Computed values

Co2TeO3Cl2 (No. 11), 2D form, 1 layer by HISS → largest atomic spin magnetic moment 2.692 μB
Pd4Pt2CoAl2 (Cm) by r2SCAN → magnetic moment per atom 0.28 μ_B/atom
La12Y3Sc (No. 123), V_{Y}^× defect (site 2 of 2), 32-atom cell by PBEsol → electronic density of states near the Fermi level (within about 0.4 eV) 1.500 states/eV per atom
CaAg2GeS4 (No. 23) by GW (G0W0@HSE06) → strong-absorption onset (α = 10 μm⁻¹) 3.615 eV, optical reflectance for 589 nm light 19.30 %, index of refraction at 589 nm 2.567, extinction coefficient at 589 nm 0.010, index of refraction at 193 nm 2.556, extinction coefficient at 193 nm 1.437
Y3GaN (No. 63), V_{Y}^× defect (14-fold site), 30-atom cell by r2SCAN → electronic density of states near the Fermi level (within about 0.4 eV) 0.607 states/eV per atom
SrNi4In2 (No. 140) by MACE-MPA-0 (machine-learned potential) → mean atomic volume 17.8 Å³/atom
Zr2Ni3Sn2 (No. 160) by r2SCAN+rVV10 (remark: doubtful: it includes the strain energy of another functional's geometry) → ΔEf -0.59 eV/atom
TaW3S5Se3 (Cm), neutral S-on-Se antisite (site 1 of 3), 24-atom cell by rVV10 → electronic density of states near the Fermi level (within about 0.4 eV) 0.284 states/eV per atom
Cs3GaF6(11-20) surface (No. 148), 10.1 Å film by HSE06 (remark: doubtful: the cells may differ in a second way, such as a distortion that only some of them made, so their differences needn't come from the stated change) → VBM depth below vacuum 8.54 eV
RbScHgBr6 (P312), (11-20) surface, 7.1 Å film by PBEsol → surface energy γ 0.08 J m-2
Nb4AlC3 MAX phase, Si_{C} defect (site 1 of 2), 4.17% Si by PBEsol → electronic density of states near the Fermi level (within about 0.4 eV) 0.311 states/eV per atom
LiAlSe2 (I-42d), (110) surface, 8.3 Å film by LAK → calculated smallest valence-to-conduction band gap at the same k-point 3.527 eV [experiment: bulk LiAlSe2 (Pna21): band gap = 3.6 eV (powder, optical band gap)]
Sc2RuZn4(100) surface (No. 129), 16.7 Å film by r2SCAN+SOC → electronic density of states near the Fermi level (within about 0.2 eV) 0.242 states/eV per atom
Sc2Ga4AlInO12 (No. 5) by LDA (remark: doubtful: it includes the strain energy of another functional's geometry) → formation energy referenced to the C2/c phases of ScGa2AlO6 and ScGa2InO6 15.28 meV per atom
Ti4AlSb, (110)-oriented slab, about 10 Å thick (on the ordered crystal's own axes), with Sc for the outermost Ti by PBEsol → magnetic moment per atom 0.04 μ_B/atom
Li4UO5(110) surface (No. 87), 9.5 Å film by HSE06 → VBM depth below vacuum 6.44 eV